Y₃Zn₂Si₄ (yttrium zinc silicide) (C2/m, monoclinic), (0 0 1) face, film thickness 15.7 Å
functional: r²SCAN+D3(BJ)
near-Fermi-level density of states (DOS, window half-width ≈ 0.2 eV): 0.327 states/eV per atom

Zr4CoPt (P4/mcc)
functional: GGA-PBEsol
near-Fermi-level density of states (DOS, window half-width ≈ 0.4 eV): 1.157 states/eV per atom

TaNb2N3 (P-3m1), Bi substituting for Nb (site 1 of 2), 1 in 16
functional: r²SCAN
near-Fermi-level density of states (DOS, window half-width ≈ 0.4 eV): 0.218 states/eV per atom

Al₃BNP₃ (Cm, monoclinic), S dopant on a N site (S_N), dopant: S, 25%
functional: r²SCAN+D3(BJ)-ATM
calculated maximum gap around the Fermi energy: 0.855 eV
calculated occupied-unoccupied gap: 0.000 eV

CoS2Cl2 (C2/m), N substituting for S (3-fold site), 1 in 12
functional: DD-RSH-CAM
remark: doubtful: the cells may be in different spin or electronic states, so their differences needn't come from the stated change
calculated maximum gap around the Fermi energy: 1.050 eV
calculated occupied-unoccupied gap: 1.050 eV
max. atomic spin moment ms: 0.201 Bohr magnetons

lead monosulfide (PbS) (P6₃/mmc, hexagonal)
functional: r²SCAN
mean atomic volume: 27 Å^3/atom
experiment: PbS (Fm-3m): volume = 25.91 Å³/atom (150 K, diffraction)

Mg2CdZnS4 (P3m1), neutral Zn vacancy (site 2 of 2), 48-atom cell
functional: DD-r²SCANH
calculated occupied-unoccupied gap: 0.000 eV
net spin magnetic moment per cell: 2 Bohr magnetons
max. atomic spin moment ms: 0.379 Bohr magnetons

Co₂HfGe₂ (cobalt hafnium germanide) (Fmmm, orthorhombic)
functional: HSE
mean atomic volume: 14 Å^3/atom

RuAl₂ intermetallic (I4/mmm, tetragonal), Na dopant on a Ru site (Na_Ru), sublattice concentration 1/9
functional: SOGGA
energy of substitution: 4.2 eV

CrRh intermetallic (Cmmm, orthorhombic), (1 0 0) face, film thickness 11.4 Å
functional: r²SCAN
near-Fermi-level density of states (DOS, window half-width ≈ 0.2 eV): 1.325 states/eV per atom

V2SiN2S2 (P-6m2), neutral S vacancy, 28-atom cell, from the pure elements
functional: GGA-PBEsol
formation enthalpy: 2.5 eV

NiAgIn₂ intermetallic (Imm2, orthorhombic), (1 0 0) face, film thickness 8.8 Å
functional: TM
remark: doubtful: it includes the strain energy of another functional's geometry
E_surf: 1.2 J m-2

CdZn₄SeTe₄ (R3m, rhombohedral), (112̄0) face, film thickness 6.4 Å
functional: GGA-PBEsol
calculated direct band gap: 1.721 eV

RbTlIn₂Cl₄ (rubidium thallium indium chloride) (P2/m, monoclinic), Cs dopant on a Rb site (Cs_Rb), sublattice concentration 1/4
functional: HSE
calculated maximum gap around the Fermi energy: 3.099 eV
calculated occupied-unoccupied gap: 3.099 eV

Sc₃TlB (scandium thallium boride) (R3̄m, rhombohedral), C dopant on a B site (C_B), sublattice concentration 1/7
functional: r²SCAN+D3(BJ)
near-Fermi-level density of states (DOS, window half-width ≈ 0.4 eV): 0.768 states/eV per atom

La₄H₁₁F (Cm, monoclinic)
functional: GGA-PBEsol
mean atomic volume: 12 Å^3/atom

LiNbWO6 (P-421m), (100) surface, 4.7 Å film
functional: GGA-PBEsol
conduction band minimum below the vacuum level: 4.1 eV

MgCdTe₂ (magnesium cadmium telluride) (Pmn2₁, orthorhombic), (1 0 0) face, film thickness 11.4 Å
functional: HISS
conduction band minimum below the vacuum level: 3.2 eV

ω-elemental tantalum
functional: PET-OMat-S (machine-learned potential)
mean atomic volume: 19 Å^3/atom
experiment: Ta (P-421m): volume = 18.41 Å³/atom (diffraction)

MgMn₂Rh₃ intermetallic (P4/mmm, tetragonal), (1 1 0) face, film thickness 8.5 Å
functional: GGA-PBEsol
near-Fermi-level density of states (DOS, window half-width ≈ 0.2 eV): 0.989 states/eV per atom
spin polarization ratio near the Fermi energy: 38.88 %
max. atomic spin moment ms: 3.679 Bohr magnetons

Mn₂GeBr₆ (C2/m, monoclinic)
functional: r²SCAN+rVV10
remark: doubtful: differences from other cells or methods may come from unequal k-meshes, smearings or other settings
electron band mass: 1.46 mₑ

TaWS₄ (tantalum tungsten sulfide) (Pmmn, orthorhombic), 2D form, number of layers: 2
functional: MS-PBEl
vacuum work function: 5.9 eV

SrMg₁₁Ni intermetallic (C2/m, monoclinic)
functional: MS0
near-Fermi-level density of states (DOS, window half-width ≈ 0.4 eV): 0.522 states/eV per atom

NbCrTe₅ (niobium chromium telluride) (P2₁/m, monoclinic), (0 1 0) face, film thickness 9.3 Å
functional: HSE
remark: doubtful
conduction band minimum below the vacuum level: 4.9 eV

BaGaP₂O₈ (C2/m, monoclinic), S dopant on a P site (S_P), sublattice concentration 1/8
functional: PET-MAD-S 1.6 (machine-learned potential)
energy of substitution: 1.2 eV

Cd₄ZnS₅ (cadmium zinc sulfide) (Imm2, orthorhombic), (1 0 0) face, film thickness 8.1 Å
functional: HSE
E_surf: 0.4 J m-2

Nb₅Fe intermetallic (Cmmm, orthorhombic)
functional: MEAM (force field)
frequency of the lowest Γ-point optical mode (negative values denote imaginary frequencies): 80.72 1/cm

Au₂In intermetallic (Cmc2₁, orthorhombic), (1 0 0) face, film thickness 6.6 Å
functional: r²SCAN
remark: doubtful: the cells may differ in a second way, such as a distortion that only some of them made, so their differences needn't come from the stated change
vacuum work function: 4.5 eV

HfZr2SiC4 (P3m1), (11-20) surface, 8.6 Å film
functional: HSE
calculated direct band gap: 1.378 eV

VPt intermetallic (P4/mmm, tetragonal), (1 0 1) face, film thickness 19.8 Å
functional: DFT-LDA
vacuum work function: 5.1 eV

In2GaP2As (P-3m1)
functional: HSE
remark: doubtful: it includes the strain energy of another functional's geometry
E_f: 0.0 eV per atom

CrRh₂Ni₅ intermetallic (Pbam, orthorhombic), neutral Ni-site vacancy (V_Ni) (site 1 of 3), calculated in a cell of 32 atoms
functional: GGA-PBEsol
near-Fermi-level density of states (DOS, window half-width ≈ 0.4 eV): 1.480 states/eV per atom
spin polarization ratio near the Fermi energy: -17.82 %
max. atomic spin moment ms: 0.893 Bohr magnetons